* delta-tungsten mononitride, +0.75% shear strain between [0001] and [1-100]: SCAN density of states N(E) averaged over approximately EF ± 0.2 eV 0.478 states/eV per atom, Fermi velocity averaged over the Fermi surface 7.558 10⁵ m/s, strain energy Es 0.276 meV per atom, shearing stress 1.008 GPa
* BaAsO3 [Fm-3m, No. 225]: HSE06 volume 12.9 Å³ per atom
* CaCs2I2Cl2 [I4/mmm, No. 139]: LDA hole effective mass mh* harmonically averaged over directions 1.228 m_e, maximum phonon frequency at Γ (simulation cell) 275.0 1/cm
* ZnCs4P2 [R-3m, No. 166]: MACE-MPA-0+D3(BJ) (machine-learned potential) volume 40.6 Å³ per atom
* Ga5Al3N7As [P3m1]: MACE-MPA-0 (machine-learned potential) G_VRH 68.63 GPa, Young's modulus (Voigt–Reuss–Hill average) 175.6 GPa, elastic modulus C11 234.5 GPa, elastic modulus C12 78.83 GPa, elastic modulus C13 78.71 GPa, elastic modulus C33 252.2 GPa
* TiZr2WN4 [Pmm2, No. 25]: PBEsol density of states N(E) averaged over approximately EF ± 0.2 eV 0.394 states/eV per atom, G_VRH 165.1 GPa, Young's modulus (Voigt–Reuss–Hill average) 418.3 GPa, Poisson's ratio (Voigt–Reuss–Hill average) 0.267, longitudinal wave speed cL in a polycrystal 7.506 km s⁻¹, polycrystalline transverse sound velocity 4.231 km s⁻¹
* Li2SiSe3 [Cc, No. 9]: PBEsol (remark: without LO-TO splitting) maximum zone-center phonon frequency (no LO-TO splitting) 472 1/cm
* Co2CaO6 [P-31m, No. 162]: optB86b-vdW net spin moment 0.45 μB per atom
* ordered Mg0.5Hg0.5Se0.75Te0.25 [R3m, No. 160], +2% biaxial strain in the (11-20) plane: HSE06 volume 30.2 Å³ per atom
* Ga4HgAs4S [R3m, No. 160]: PET-OMAD-S (machine-learned potential) (remark: without LO-TO splitting) maximum zone-center phonon frequency (no LO-TO splitting) 344 1/cm
* BeBa2N2 [I4/mmm, No. 139], -0.75% uniaxial strain along [100]: PBEsol+D3(BJ) (remark: doubtful) direction-averaged optical dielectric constant 6.877, mean long-wavelength refractive index 2.622
* VCa3O4 [P2/c, No. 13]: r²SCAN formation enthalpy -2.94 eV per atom
* monoclinic yttrium sesquioxide: PET-MAD-S 1.6+D3(BJ) (machine-learned potential) volume 13.6 Å³ per atom; vs measured: Y2O3 (Ia-3): volume = 14.89 Å³/atom (diffraction)
* CaMg3 [Pm-3m, No. 221], on the lattice of Mg3Y: rMS-RPBEl theoretical band-gap energy 0.00 eV
* CdHgZn2Se4 [P3m1]: r²SCAN volumetric mass density 6.098 g cm⁻³, mean NN distance 2.527 Å, cell length a 4.156 Å, c 13.83 Å, avg. NN distance at the Se site (4 neighbors) 2.565 Å
* AlGa2P2Sb [Cm]: LDA lowest zone-center optical phonon frequency (negative if imaginary) 73.56 1/cm
* PbMn3 [Fm-3m, No. 225], on the lattice of Mn3Ge: LDA (remark: doubtful) theoretical band-gap energy 0.00 eV
* ordered Sc0.5In0.5N [P2/m, No. 10]: SCAN (remark: doubtful: it includes the strain energy of another functional's geometry) formation enthalpy -1.03 eV per atom
* Al2NP [Pmn21, No. 31], +2% biaxial strain in the (001) plane: r²SCANh theoretical band-gap energy 1.17 eV
* InKCs2Cl6 [Fm-3m, No. 225]: MACE-MPA-0 (machine-learned potential) volume 34.5 Å³ per atom
* TiHf2Te6 [P-3m1, No. 164], +2% biaxial strain in the (0001) plane: rVV10 (remark: without LO-TO splitting) maximum zone-center phonon frequency (no LO-TO splitting) 219 1/cm
* GeSi2 [P-3m1], -3% biaxial strain in the (0001) plane: GFN1-xTB (tight binding) strain energy Es 23.07 meV per atom, mean biaxial stress (tension positive) -5.616 GPa
* 2H-copper aluminum dioxide [P63/mmc, No. 194]: PET-OMAD-S (machine-learned potential) average lattice thermal conductivity at 300 K 47.49 W m-1 K-1, phonon thermal conductivity κph in the plane normal to c at 300 K 47.08 W m-1 K-1, lattice thermal conductivity parallel to c (300 K) 48.31 W m-1 K-1, isotropic average of the lattice thermal conductivity tensor at 300 K in the absence of isotopic disorder 47.99 W m-1 K-1; vs measured: CuAlO2 (delafossite, R-3m): thermal conductivity = 3.5 W/(m K) (298 K, bulk material), thermal conductivity = 3.5 W/(m K) (298 K)
* ZnSr3O4 [I-42m, No. 121]: HSE06+BSE RI at 589 nm (incl. excitons) 2.020
* Ba2Sc2AsP [Imma]: rVV10 density of states N(E) averaged over approximately EF ± 0.4 eV 1.060 states/eV per atom
* V2TiO4 [Imma, No. 74]: optPBE-vdW (remark: doubtful: the gap is so narrow that the bands may be crossed or inverted) theoretical smallest valence-to-conduction band gap at the same k-point 0.079 eV
* Sr6Se3TeS2 [C2/m], on the lattice of Ba6Se3TeS2: HSE06 (remark: without LO-TO splitting) maximum zone-center phonon frequency (no LO-TO splitting) 167 1/cm
* ordered MgSiP0.5Sb1.5 [C2, No. 5]: r²SCAN+rVV10 hole effective mass mh* harmonically averaged over directions 0.235 m_e
* BeCN2 [I-4m2, No. 119]: M06-SX theoretical band-gap energy 5.61 eV
* ordered SrZnGe0.5Sn0.5 [P-6m2, No. 187]: HSE06 bulk modulus K 44 GPa
* AlZn2PdY [Imm2, No. 44]: PBEsol+U+SOC density of states N(E) averaged over approximately EF ± 0.2 eV 0.500 states/eV per atom
* Pd4Hf3Lu [Cm, No. 8]: HSE06 formation enthalpy -0.84 eV per atom